DFT results

We ran MACE-MPA-0 (machine-learned potential) on MgZn7O8 (P3m1) and found that its V/N is 12.4 A^3/atom.

We ran PET-OMat-S (machine-learned potential) on Sb3GaAlN5 (R3m, No. 160) and found that its V/N is 15.4 A^3/atom.

When CaOCl (C2/m, No. 12) is calculated with rVV10, the V/N is 19.5 A^3/atom.

We ran DFT-r2SCAN on SrAg2Se2 (P-3m1, No. 164) and found that its V/N is 24.9 A^3/atom.

When antifluorite K2O is calculated with DFT (LDA), the V/N is 19.7 A^3/atom. Experimentally, it has a volume of 22.22 Å³/atom (diffraction).

We ran WC on Ca3PCl3 (Cmmm, No. 65) and found that its V/N is 25.5 A^3/atom. As measured, Ca3PCl3 (Pm-3m) has a volume of 26.22 Å³/atom (diffraction).

We ran DFT (LDA) on Li2NaTa3O9 (P-3m1) and found that its V/N is 12.1 A^3/atom.

When YMoN3 (Ama2, No. 40) (-1.5% equibiaxial strain in (010)) is calculated with PET-OMat-S (machine-learned potential), the V/N is 14.6 A^3/atom.

When Ti4ZnInO2 (P-6m2, No. 187) (-2.4% equibiaxial strain in (10-10)) is calculated with DFT-PBEsol, the V/N is 13.0 A^3/atom.

We ran DFT-r2SCAN on vacancy-ordered double perovskite Rb2SnBr6 (+0.75% equibiaxial strain in (001)) and found that its V/N is 34.8 A^3/atom.

We ran DFT-HSE06 on YIr2Sn (I4/mmm, No. 139) and found that its V/N is 18.0 A^3/atom.

When Mg3Y2Hf (P4/mmm, No. 123) is calculated with DFT (LDA), the V/N is 23.4 A^3/atom.

We ran DFT-PBEsol on GaB2P2Sb (P3m1, No. 156) and found that its V/N is 16.5 A^3/atom.

We ran DFT (LDA) on Li2TlI3 (P-4m2, No. 115) and found that its V/N is 31.8 A^3/atom.

We ran DFT-r2SCAN on Sc2InP (C2/m, No. 12) and found that its V/N is 22.0 A^3/atom.

We ran DFT-PBEsol on TaAg (P4/mmm, No. 123) and found that its V/N is 16.9 A^3/atom.

We ran DFT-PBEsol on SnZrCl6 (R-3, No. 148) and found that its V/N is 27.3 A^3/atom.

We ran HSE06+D3 on ZrAs2O6F2 (P-3m1) (at 2 GPa) and found that its V/N is 13.8 A^3/atom.

When InGa2AlO6 (R-3) (+1.5% biaxial strain in the (0001) plane) is calculated with DFT-r2SCAN, the V/N is 10.7 A^3/atom.

We ran DFT-r2SCAN on PbB2ZrO6 (R-3, No. 148) and found that its V/N is 12.4 A^3/atom.

When MgSc2Au (Fm-3m, No. 225) is calculated with DFT-r2SCAN, the V/N is 20.5 A^3/atom.

We ran DFT-r2SCAN on Sr2RuGa (R3m, No. 160) (at a pressure of 4.5 GPa) and found that its V/N is 28.7 A^3/atom.

When Cs2CdS2 (Ibam, No. 72) is calculated with LC-ωPBE+SOC, the V/N is 34.5 A^3/atom.

When Rb2NaKH4 (Cmmm, No. 65) is calculated with rev-vdW-DF2, the V/N is 22.0 A^3/atom.

We ran HISS on In2Al4N3As3 (P3m1) and found that its V/N is 17.6 A^3/atom.

We ran MACE-MPA-0 (machine-learned potential) on TlInSeCl6 (I-4, No. 82) (ε_[001] = -0.8%, uniaxial) and found that its V/N is 29.7 A^3/atom.

When Al2NP (Pmn21, No. 31) (at a pressure of 6 GPa) is calculated with MS-B86bl, the V/N is 14.2 A^3/atom.

When Hf3TiN (Pm-3m, No. 221) is calculated with DFT-r2SCAN, the V/N is 17.5 A^3/atom.

When Pt2Se3Te (P3m1) (-1% uniaxial strain along [1-100]) is calculated with rVV10, the V/N is 22.8 A^3/atom.

We ran GFN1-xTB (tight binding) on W2Mo2S7Se (P3m1, No. 156) (remark: doubtful: it relaxed to a cell whose proportions differ from the given one's by over 8%) and found that its V/N is 17.5 A^3/atom.

When KLi2VO4 (I-42m, No. 121) is calculated with AM05, the V/N is 12.7 A^3/atom.

We ran rMS-RPBEl on ZnPt2In (Pmm2, No. 25) and found that its V/N is 16.0 A^3/atom.